Ti5Nb5Mo2 (space group C2/m), neutral titanium vacancy (VTi) (next to 3 Mo, 8 Nb and 3 Ti), relative to the pure elements, supercell of 36 atoms; GGA-PBEsol; defect formation enthalpy ΔH_f: 2.32 eV
ordered K0.75Na0.25HS (space group P1); TASK; photon energy at which the absorption coefficient reaches 10 μm⁻¹: 7.823 eV; power reflection coefficient at 589 nm: 3.565 %; refractive index at a wavelength of 589 nm: 1.466; extinction coefficient at 589 nm: 0.000; refractive index at a wavelength of 193 nm: 1.675; extinction coefficient at 193 nm: 0.023
ScFe6Ge4 (0001) surface (space group R-3m), slab thickness = 6.5 Å; r²SCAN+rVV10 (remark: not the ground state; doubtful: it includes the strain energy of another functional's geometry); specific surface energy: 1.86 J m⁻²
TlGaSe2 (space group I4/mcm), (100) surface, 11.9 Å film; DFT-LDA (remark: doubtful: it includes the strain energy of another functional's geometry); specific surface energy: 0.27 J m⁻²
K3Sb2 (space group C2/c); sX-LDA; calculated E_g: 0.00 eV
SnGe11 (space group P31m), silicon-for-germanium substitution (SiGe) (site 3 of 5), 1/66 substitution; r²SCAN; unit cell dimension a: 7.017 Å; c lattice constant: 6.677 Å; mean dopant-site bond length (CN = 4): 2.477 Å; change in average atomic volume: -0.189 %
CaAuZn3 (space group C2/c), neutral gold vacancy (VAu), relative to the pure elements, supercell of 30 atoms; HSE (remark: doubtful: it includes the strain energy of another functional's geometry); defect formation enthalpy ΔH_f: 1.47 eV
BaSr3Ir2O9 (space group P-3m1); GGA-PBEsol (remark: doubtful: the cell and its end members may not have kept one structure); ΔE_mix vs. P-3m1 Ba4Ir2O9 and P-3m1 Sr4Ir2O9: 38.62 meV atom⁻¹
LaZrNO2 (space group Pnma); Hartree-Fock; calculated widest DOS gap near the Fermi level E_F: 9.824 eV; calculated highest occupied to lowest unoccupied eigenvalue gap: 9.824 eV [observed: band gap 2.8 eV]
TaNb2WSe8 (space group Pmm2); rVV10; N(E) within ~0.4 eV of E_F: 0.620 states/eV per atom
MoMnCo2 (space group P4/mmm); vdW-DF2; N(E) within ~0.4 eV of E_F: 0.887 states/eV per atom; spin polarization near E_F: -2.70 %; highest spin magnetic moment among all atomic sites: 1.182 μ_B
Rh7Sn (space group Fm-3m), silicon-for-tin substitution (SiSn), 1/4 substitution; HSE; N(E) within ~0.4 eV of E_F: 0.722 states/eV per atom
WAl (110) surface (space group P4/nmm), slab thickness = 11.5 Å; PET-OMAD-S (machine-learned potential); specific surface energy: 2.25 J m⁻²
Zn3SeTe2 (space group Pmm2), bismuth-for-tellurium substitution (BiTe) (site 2 of 3), 1/8 substitution; SCAN+rVV10 (remark: doubtful: it includes the strain energy of another functional's geometry); energy of substitution: 1.86 eV
MgLaCd (space group Cmcm); PET-OMat-S (machine-learned potential); G_Hill: 16.18 GPa; aggregate Young's modulus Y (VRH): 42.14 GPa; highest zone-center phonon frequency of the computed cell: 216.4 1/cm; polycrystalline Poisson's ratio ν (Hill average): 0.302; isotropic aggregate V_P: 3.175 km s⁻¹; v_t (polycrystal): 1.690 km s⁻¹
AuNbS3 (space group P2_1/m), nanosheet, 2-layer-thick film; r²SCAN+D3(BJ); E_vac − E_CBM: 5.51 eV
RuPdAs (110) surface (space group F-43m), slab thickness = 10.1 Å; HSE; calculated E_g: 0.00 eV
La2NiGaO6 (space group C2/m), neutral O vacancy (site 2 of 2), 40-atom cell, from the pure elements; GGA-PBEsol; defect formation enthalpy ΔH_f: 2.61 eV
Ta2Se9 (space group P-1), neutral selenium vacancy (VSe) (site 7 of 9), supercell of 44 atoms; HSE12; calculated widest DOS gap near the Fermi level E_F: 1.569 eV; calculated highest occupied to lowest unoccupied eigenvalue gap: 1.569 eV
Mg4Pt4ZnIn3 (space group P-43m); r²SCAN; N(E) within ~0.4 eV of E_F: 0.402 states/eV per atom
FePt2Ni (space group P4/mmm), indium-for-iron substitution (InFe), 1/8 substitution; PBEsol+DMFT; largest local d moment surviving at long times in the paramagnet: 2.855 μ_B; largest equal-time local magnetic moment of any d shell: 3.011 μ_B
Ca4Mg2CoRh3 (space group C2); GGA-PBEsol; E_form: -0.22 eV atom⁻¹
TaWMo2 (space group P4/mmm), neutral tungsten vacancy (VW), relative to the pure elements, supercell of 32 atoms; r²SCAN; defect formation enthalpy ΔH_f: 4.62 eV
CrCu8 (space group I4/mmm), (001) surface, 5.4 Å film; r²SCAN; magnetization M: 0.49 Bohr magnetons per atom
Ni3AgCu2Sn2 (space group P-4m2); GGA-PBEsol; N(E) within ~0.4 eV of E_F: 0.514 states/eV per atom
TiCo4Au (space group F-43m); DFT-LDA; N(E) within ~0.4 eV of E_F: 1.342 states/eV per atom; spin polarization near E_F: -58.54 %; highest spin magnetic moment among all atomic sites: 1.256 μ_B
HfAuAg (space group P4/nmm), neutral hafnium vacancy (VHf), supercell of 24 atoms; r²SCAN; average outward breathing displacement of the defect's nearest neighbours: -0.075 Å; largest displacement magnitude among host-lattice atoms: 0.209 Å
Cd6Te5Se (space group I222); HSE (remark: doubtful: it includes the strain energy of another functional's geometry); ΔE_mix vs. P3121 CdTe and P3121 CdSe: 6.041 meV atom⁻¹
δ′-niobium mononitride (space group P6_3/mmc), indium-for-niobium substitution (InNb), 1/18 substitution; r²SCAN+SOC (remark: doubtful: it includes the strain energy of another functional's geometry); energy of substitution: 4.85 eV
ordered Sc5Ag4Sn0.5Si0.5 (space group I4/mmm); HSE; E_form: -0.34 eV atom⁻¹
γ-indium(II) selenide, aluminum-for-selenium substitution (AlSe) (site 2 of 2), 1/14 substitution; HSE06+D3(BJ) (remark: doubtful: it includes the strain energy of another functional's geometry); energy of substitution: 3.87 eV
ordered InAs0.6Sb0.4 (space group C2/m), neutral interstitial hydrogen atom (H_{i}), relative to the pure elements, supercell of 30 atoms; r²SCAN; defect formation enthalpy ΔH_f: 0.34 eV